Simulation summary

SrLa3MgAlO8 [Amm2, no. 38] | r2SCAN meta-GGA | electronic permittivity 4.25 | lowest optical vibration at Γ 50 cm⁻¹ | highest vibration at Γ, with the longitudinal shift 751 cm⁻¹
Ca3MgO4 [Cmmm, no. 65] | r2SCAN meta-GGA | electronic permittivity 3.48 | lowest optical vibration at Γ 135 cm⁻¹ | highest vibration at Γ, with the longitudinal shift 608 cm⁻¹
Ba2CrTaO6 [P6_3/mmc, no. 194] | PBEsol+U, on the structure from r2SCAN | electronic permittivity 5.35
ZrW2O8 (zirconium tungstate) [C2/m, no. 12] | r2SCAN meta-GGA (remark: relaxed again to a c axis 8% longer than its try's) | electronic permittivity 3.76 | lowest optical vibration at Γ 43 cm⁻¹
KLaPdO3 [Immm] | r2SCAN meta-GGA | electronic permittivity 4.70 | lowest optical vibration at Γ 25 cm⁻¹ | highest vibration at Γ, with the longitudinal shift 630 cm⁻¹
Ruddlesden-Popper SrLa2Al2O7 [I4/mmm] | r2SCAN meta-GGA | electronic permittivity 4.06 | lowest optical vibration at Γ 96 cm⁻¹ | highest vibration at Γ, with the longitudinal shift 807 cm⁻¹
BiAuO2 [P2_1/m, no. 11] | r2SCAN meta-GGA | electronic permittivity 6.70 | lowest optical vibration at Γ 57 cm⁻¹ | highest vibration at Γ, with the longitudinal shift 648 cm⁻¹
BaTi4O9 (BT4) [Pmmn, no. 59] | r2SCAN meta-GGA | electronic permittivity 5.21 | lowest optical vibration at Γ 48 cm⁻¹ | highest vibration at Γ, with the longitudinal shift 950 cm⁻¹
Bi2Si2O7 [C2/m] | r2SCAN meta-GGA | electronic permittivity 3.97 | lowest optical vibration at Γ 59 cm⁻¹ | highest vibration at Γ, with the longitudinal shift 1107 cm⁻¹
olivine MnFeSiO4 | HSE06, on the structure from r2SCAN+U | electronic permittivity 3.30
CaTe2O5 [P21/c] | r2SCAN meta-GGA | electronic permittivity 3.55 | lowest optical vibration at Γ 55 cm⁻¹ | highest vibration at Γ, with the longitudinal shift 796 cm⁻¹
Ca2Bi2O5 [P-1, no. 2] | r2SCAN meta-GGA | electronic permittivity 4.44 | lowest optical vibration at Γ 39 cm⁻¹ | highest vibration at Γ, with the longitudinal shift 659 cm⁻¹
thorite (thorium(IV) silicate) | HSE06 hybrid DFT | electronic permittivity 3.36 | lowest optical vibration at Γ 123 cm⁻¹ | highest vibration at Γ, with the longitudinal shift 1048 cm⁻¹
rutile tin(IV) oxide | r2SCAN meta-GGA | electronic permittivity 4.12 | lowest optical vibration at Γ 120 cm⁻¹ | highest vibration at Γ, with the longitudinal shift 764 cm⁻¹; vs experimental value: electronic permittivity = 4.1 (approximate value)
La2Zn2O5 [Pnma, no. 62] | r2SCAN meta-GGA | electronic permittivity 4.43 | lowest optical vibration at Γ 43 cm⁻¹ | highest vibration at Γ, with the longitudinal shift 613 cm⁻¹
Sr23BeHf4O32 [Cm, no. 8] | r2SCAN0 | electronic permittivity 3.06 | lowest optical vibration at Γ 67 cm⁻¹ | highest vibration at Γ, with the longitudinal shift 884 cm⁻¹
Al2Te4O11 [P21/c] | HSE06 hybrid DFT | electronic permittivity 3.64 | lowest optical vibration at Γ -31 cm⁻¹ | highest vibration at Γ, with the longitudinal shift 889 cm⁻¹
Ca2Ge7O16 [P-4b2] | r2SCAN meta-GGA | electronic permittivity 3.30 | lowest optical vibration at Γ 43 cm⁻¹ | highest vibration at Γ, with the longitudinal shift 882 cm⁻¹
NiZr(BO3)2 [R-3] | HSE06, on the structure from r2SCAN+U | electronic permittivity 3.62
MgVO3 [Cmcm, no. 63] | HSE06 hybrid DFT | electronic permittivity 2.97 | lowest optical vibration at Γ 102 cm⁻¹ | highest vibration at Γ, with the longitudinal shift 1109 cm⁻¹
ordered Hf0.5Zr0.5O2 [P-1, no. 2] | r2SCAN meta-GGA | electronic permittivity 4.70 | lowest optical vibration at Γ 110 cm⁻¹ | highest vibration at Γ, with the longitudinal shift 805 cm⁻¹ | mean frequency of the polar vibrations 307 cm⁻¹
clinoenstatite (magnesium metasilicate) [P2_1/c, no. 14] | r2SCAN meta-GGA | electronic permittivity 2.74 | lowest optical vibration at Γ 122 cm⁻¹ | highest vibration at Γ, with the longitudinal shift 1155 cm⁻¹; vs experimental value: MgSiO3 (Pbca): electronic permittivity = 2.66 (along c, 60 K, polarised infrared reflectance)
X2-scandium monosilicate [C2/c, no. 15] | r2SCAN meta-GGA | electronic permittivity 3.62 | lowest optical vibration at Γ 116 cm⁻¹ | highest vibration at Γ, with the longitudinal shift 1051 cm⁻¹